Calculated properties

DFT (r2SCAN) run on PdBa2O4 (#55) finished: atomic volume = 16.1 Å³ per atom
DFT (r2SCAN) run on Ga7Cs (#166) finished: atomic volume = 23.0 Å³ per atom; vs expt.: volume = 22.97 Å³/atom (diffraction)